First-principles data

Task: estimate the PBEsol result for rhombohedral Al2 Ga1 In1 O6 (space group #146) ((0001) in-plane biaxial strain of +0.75%).
Answer: lattice constant a 5.045 Å, c lattice constant 13.49 Å, calculated density 5.602 g cm⁻³, mean nearest-neighbour distance 1.922 Å, shortest O nearest-neighbour distance 1.876 Å and maximum first-shell bond length around oxygen 2.136 Å

Task: estimate the PBE+U result for BaVN2O8 (space group C2/m).
Answer: lattice constant a 7.764 Å, unit-cell edge length b 4.965 Å, c lattice constant 7.642 Å and conventional-cell β 96.80 deg

Task: estimate the PBE result for SnGeSiO6 (space group P2).
Answer: lattice constant a 5.423 Å, unit-cell edge length b 6.052 Å, c lattice constant 5.546 Å, calculated density 3.272 g cm⁻³, mean nearest-neighbour distance 1.712 Å and conventional-cell β 118.4 deg

Q: What does PBE+D3(BJ) give for monoclinic Ge5 P6 Si1 (space group #8) (-1.2% strain applied along the [100] axis)?
A: The lattice constant a is 14.29 Å, the unit-cell edge length b is 3.669 Å, the c lattice constant is 8.966 Å, the calculated density is 4.110 g cm⁻³, the mean nearest-neighbour distance is 2.344 Å and the shortest Ge nearest-neighbour distance is 2.357 Å.

Measurements on ZnSnP2 (chalcopyrite, I-42d) find a density of 4.527 g/cm³ (X-ray).
Task: estimate the LDA result for orthorhombic zinc tin diphosphide (ZnSnP2) (space group #43) (ordered variant in I-42d).
Answer: lattice constant a 7.891 Å, unit-cell edge length b 7.893 Å, c lattice constant 11.19 Å, calculated density 4.688 g cm⁻³ and mean nearest-neighbour distance 2.381 Å

Task: estimate the PBE result for rhombohedral S7 Se1 Sn4 (space group #160) (-1% strain applied along the [0001] axis).
Answer: lattice constant a 7.547 Å, c lattice constant 18.05 Å, calculated density 4.355 g cm⁻³, mean nearest-neighbour distance 2.609 Å, shortest S nearest-neighbour distance 2.595 Å and maximum first-shell bond length around sulfur 2.612 Å

Task: estimate the PBE result for MnFe2 (space group Fmmm).
Answer: lattice constant a 2.796 Å, unit-cell edge length b 3.980 Å, c lattice constant 12.07 Å, calculated density 8.238 g cm⁻³, mean nearest-neighbour distance 2.432 Å and shortest Fe nearest-neighbour distance 2.432 Å

Task: estimate the PBEsol result for rhombohedral Co8 Nb1 Ta2 Ti1 (space group #160).
Answer: lattice constant a 4.682 Å, c lattice constant 22.94 Å, calculated density 11.14 g cm⁻³, mean nearest-neighbour distance 2.447 Å, shortest Co nearest-neighbour distance 2.314 Å and maximum first-shell bond length around cobalt 2.368 Å

Q: What does PBEsol give for cubic Ba2 Bi1 S6 Ta1 (space group #225) (under 4 GPa pressure)?
A: The lattice constant a is 9.963 Å, the calculated density is 5.755 g cm⁻³ and the mean nearest-neighbour distance is 2.628 Å.

Q: What does r²SCAN+D3(BJ) give for orthorhombic S3 Se1 W2 (space group #25)?
A: The lattice constant a is 3.201 Å, the unit-cell edge length b is 12.60 Å, the c lattice constant is 5.540 Å, the calculated density is 8.067 g cm⁻³ and the mean nearest-neighbour distance is 2.425 Å.

Experiment gives K2PtBr6 (Fm-3m) at ambient pressure a density of 4.66 g/cm³ (297 K). Experiment gives K2PtBr6 (K2PtCl6 type, Fm-3m) at ambient pressure a = 10.293 Å.
Q: What does r²SCAN give for vacancy-ordered double perovskite potassium bromoplatinate (space group #225) (under 2 GPa pressure)?
A: The lattice constant a is 10.06 Å, the calculated density is 4.910 g cm⁻³ and the mean nearest-neighbour distance is 2.710 Å.

Task: estimate the PBE result for YPb2TaO6 (space group Amm2) (+1.5% uniaxial strain along [010]).
Answer: lattice constant a 8.098 Å, unit-cell edge length b 6.293 Å, c lattice constant 6.410 Å, calculated density 7.931 g cm⁻³, mean nearest-neighbour distance 2.067 Å and shortest Y nearest-neighbour distance 2.188 Å

Task: estimate the PBEsol result for trigonal C5 Si3 Ti2 (space group #156) (-0.5% strain applied along the [0001] axis).
Answer: lattice constant a 3.172 Å, c lattice constant 12.95 Å, calculated density 3.532 g cm⁻³, mean nearest-neighbour distance 1.916 Å, shortest Si nearest-neighbour distance 1.857 Å and maximum first-shell bond length around silicon 1.928 Å

Q: What does PBEsol give for tetragonal Mo1 Ru2 Ti1 (space group #123)?
A: The lattice constant a is 2.952 Å, the c lattice constant is 6.543 Å, the calculated density is 10.07 g cm⁻³ and the mean nearest-neighbour distance is 2.620 Å.

Q: What does PBEsol give for orthorhombic Mg1 O4 Sn1 Zn1 (space group #74)?
A: The lattice constant a is 6.053 Å, the unit-cell edge length b is 6.238 Å, the c lattice constant is 8.703 Å, the calculated density is 5.506 g cm⁻³, the mean nearest-neighbour distance is 2.023 Å and the shortest Zn nearest-neighbour distance is 2.105 Å.

When AuMnSn (F-43m) is measured, a = 6.341 Å.
Q: What does PBE give for C1b AuMnSn?
A: The lattice constant a is 6.371 Å, the calculated density is 9.520 g cm⁻³ and the mean nearest-neighbour distance is 2.759 Å.